PbGe4O9 (C2), +1.2% uniaxial strain along [100] by r2SCAN meta-GGA -> calculated lowest direct bandgap 4.436 eV
carbon diselenide (CSe2) (No. 136), under 1.5 GPa by B1WC -> calculated lowest direct bandgap 2.847 eV
Ag3 F7 Hf1 (No. 8) by HSE06 hybrid DFT -> calculated lowest direct bandgap 3.350 eV
Ba2 S2 Se2 Sn1 (No. 11) by HSE06 hybrid DFT -> calculated lowest direct bandgap 2.808 eV
Ag1 Ca2 Cl6 Li1 (No. 146), (0001) biaxial strain, ε = +2% by HSE06 hybrid DFT -> calculated lowest direct bandgap 5.255 eV, reciprocal of the direction-averaged inverse hole effective mass 2.810 m₀, strain energy per atom 1.861 meV/atom, mean in-plane normal stress in the tension-positive convention 0.885 GPa
C1 Ge1 Si1 Sn1 (No. 24), +2% [010] uniaxial strain by GW (G₀W₀@r2SCAN) -> calculated lowest direct bandgap 1.350 eV
Ba1 Cs2 F2 Sr1 Te2 (No. 99), under 1.5 GPa by HSE06 hybrid DFT -> calculated lowest direct bandgap 1.893 eV
As1 Cu1 Li2 S4 (No. 121) by HSE06 hybrid DFT -> calculated lowest direct bandgap 2.284 eV, reciprocal of the direction-averaged inverse hole effective mass 1.167 m₀
O8 Sb2 Sr3 (No. 166), (0001) biaxial strain, ε = +2% by GW (G₀W₀@r2SCAN) -> calculated lowest direct bandgap 5.058 eV
Cd6 S2 Se3 Te1 (No. 6), -0.8% [001] uniaxial strain by DFT (PBEsol) -> calculated lowest direct bandgap 0.342 eV
wurtzite cadmium(II) telluride, +3% shear, axes [0001] and [11-20] by HSE06 hybrid DFT -> calculated lowest direct bandgap 1.503 eV, reciprocal of the direction-averaged inverse hole effective mass 0.257 m₀, strain energy per atom 1.206 meV/atom, shearing stress 0.363 GPa [experiment: CdTe (P63mc): band gap = 1.47 eV (film, UV-Vis absorption); unstrained CdTe (F-43m): hole mass = 0.72 m_e]
N4 Na2 Ti1 W1 (No. 82) by r2SCAN meta-GGA -> calculated lowest direct bandgap 2.847 eV